Computed values

Experimentally, unstrained Li3VO4 (Pmn21) has a static permittivity of 6.65 (powder, microwave dielectric measurement).
Q: What does GGA-PBEsol give for β-lithium orthovanadate (ε$_{biax}$ = -0.75% in the (001) plane)?
A: The ε(0) is 6.6.

Q: What does r²SCAN give for tantalum(V) nitride (Imm2) (biaxially strained by +3% in the (001) plane, cell otherwise fixed)?
A: The average in-plane normal stress (+ tensile, − compressive) is 15.32 GPa.

Task: estimate the PBE+D3 result for SnGe3O8 (Cmmm) (-1.2% uniaxial strain along [010]).
Answer: m$_e$* 0.21 m_e

Task: estimate the GGA-PBE result for GeScSbS4 (I-4m2).
Answer: average volume per atom 22.3 Å^3/atom

Q: What does GGA-PBEsol give for Ti6InAlC2 (P4/mmm) (+2.25% shear strain between [001] and [100])?
A: The ⟨d$_{NN}$⟩ is 2.247 Å, the shortest bond length from C to its first coordination sphere is 2.076 Å and the longest C bond length in the first coordination shell is 2.090 Å.

Task: estimate the revPBE result for Ca$_2$Cd$_3$Si (R$\bar{3}$m).
Answer: near-Fermi-level density of states (DOS, window half-width ≈ 0.2 eV) 0.479 states/eV per atom

Task: estimate the GGA-PBEsol result for Ag$_4$Cu$_3$Al (Pmm2) (ε$_{biax}$ = +2% in the (100) plane).
Answer: average volume per atom 14.8 Å^3/atom

Q: What does GGA-PBEsol give for Ta$_3$VO$_{10}$ (Amm2) (shear strain of +3% between the [001] and [100] directions)?
A: The energy relative to the unstrained structure is -0.581 meV atom⁻¹ and the shearing stress (τ) is -0.149 GPa.

Task: estimate the GGA-PBE result for PbZn2N2 (P-3m1).
Answer: average volume per atom 14.3 Å^3/atom

Q: What does GGA-PBE give for PbHg$_6$S$_7$ (R3m)?
A: The average volume per atom is 28.2 Å^3/atom.

Q: What does DFT-LDA give for a 2D sheet of AlBP$_2$?
A: The electron affinity (EA) is 3.64 eV.

Task: estimate the GGA-PBEsol result for HfTiW$_2$N$_4$O$_4$ (Cm).
Answer: theoretical density 7.527 g/cm^3, ⟨d$_{NN}$⟩ 1.905 Å, a-axis lattice constant 12.90 Å, cell parameter along the b axis 3.853 Å, cell parameter along the c axis 6.649 Å and cell angle beta (conventional cell) 107.6 degrees

Experiment gives GaP0.25As0.75 (alloy, F-43m) a band gap of 1.72 eV (film, photoluminescence).
Q: What does GW (G0W0 from PBE) give for ordered GaP$_{0.25}$As$_{0.75}$ (Pmm2)?
A: The theoretical min. direct gap is 1.605 eV.

Task: estimate the mBJ result for Sc$_2$InAlO$_6$ (P$\bar{6}$m2).
Answer: theoretical E$_{gap}$ 4.27 eV

Q: What does GGA-PBE give for BAs (P63/mmc)?
A: The near-Fermi-level density of states (DOS, window half-width ≈ 0.2 eV) is 0.315 states/eV per atom, the average Fermi velocity is 11.12 10⁵ m/s and the energy relative to zinc blende is 999.0 meV atom⁻¹.

Q: What does GGA-PBEsol give for Ba$_3$ZrNb$_2$O$_9$ (P4/mmm)?
A: The formation energy per atom is -3.11 eV atom⁻¹.

Q: What does SevenNet-0 (machine-learned potential) give for Cs$_2$ScTa$_2$O$_8$ (P4/mmm)?
A: The formation energy per atom is -2.40 eV atom⁻¹.

Q: What does HSE give for zincblende germanium carbide (F$\bar{4}$3m)?
A: The theoretical min. direct gap is 4.560 eV.

Q: What does r²SCAN give for HfTaC$_2$ (P4/mmm)?
A: The theoretical E$_{gap}$ is 0.00 eV.

Task: estimate the GGA-PBE result for TiSnS2Se2 (Cm) (remark: doubtful: the average over energy may be far from the value at the Fermi level itself, and can even change the other way).
Answer: near-Fermi-level density of states (DOS, window half-width ≈ 0.4 eV) 0.261 states/eV per atom

Task: estimate the Stillinger-Weber (force field) result for Cd$_3$Zn$_3$S$_5$Se (P3m1).
Answer: wavenumber of the lowest-lying optical phonon at the Brillouin zone centre (negative if imaginary) 42.40 cm⁻¹

When CsI (Pm-3m) at ambient pressure is measured, the band gap is 6.0 eV.
Task: estimate the PBEsol+D3(BJ) result for CsCl-type cesium iodide (Pm$\bar{3}$m) (pressure: 4.5 GPa).
Answer: theoretical min. direct gap 3.384 eV

Q: What does GGA-PBE give for Mg$_2$CuZnO$_4$ (P4mm)?
A: The formation energy per atom is -1.78 eV atom⁻¹.

Q: What does GGA-PBE give for Hf6CoBi2 (P-62m)?
A: The average volume per atom is 21.6 Å^3/atom.

Q: What does RPBE give for B$_2$Te$_5$ (I4/m) (remark: without LO-TO splitting)?
A: The highest phonon wavenumber at q = 0 (without LO–TO splitting) is 617 cm⁻¹.

Task: estimate the PBE+U result for GdCu$_4$Al$_8$ (I4/mmm).
Answer: theoretical E$_g$ sampled on the k-grid (possibly larger than the full-zone gap, set to 0 when less than 0.1 eV) 0.00 eV

Task: estimate the HSE result for a 2D sheet of In$_5$GaTe$_4$Se$_2$.
Answer: electron affinity (EA) 3.59 eV

Task: estimate the GGA-PBEsol result for Cd$_4$S$_2$SeTe (P3m1).
Answer: theoretical density 5.367 g/cm^3, ⟨d$_{NN}$⟩ 2.576 Å, a-axis lattice constant 4.279 Å, cell parameter along the c axis 14.06 Å and average of the 4 shortest interatomic distances from the Cd site 2.630 Å

Task: estimate the GGA-PBEsol result for ordered Sc$_{0.8}$In$_{0.2}$N (R$\bar{3}$m) (+1.5% [11$\bar{2}$0] uniaxial strain) (remark: doubtful).
Answer: m$_e$* 0.36 m_e

Task: estimate the DFT-LDA result for Hf$_5$CN$_4$ (R$\bar{3}$m) (biaxially strained by +1.5% in the (0001) plane, cell otherwise fixed).
Answer: ⟨d$_{NN}$⟩ 2.258 Å, shortest bond length from C to its first coordination sphere 2.265 Å and longest C bond length in the first coordination shell 2.265 Å

Experiment gives SiC (β, sphalerite, F-43m) at ambient pressure a band gap of 2.3 eV (298 K).
Task: estimate the LAK result for 3C-silicon carbide (pressure: 7.5 GPa).
Answer: theoretical E$_{gap}$ 2.16 eV

When KBa4Bi3O (I4/mcm) is measured, the volume is 37.22 Å³/atom (293 K, diffraction).
Task: estimate the GGA-PBE result for KBa$_4$Bi$_3$O (I4/mcm).
Answer: average volume per atom 39.0 Å^3/atom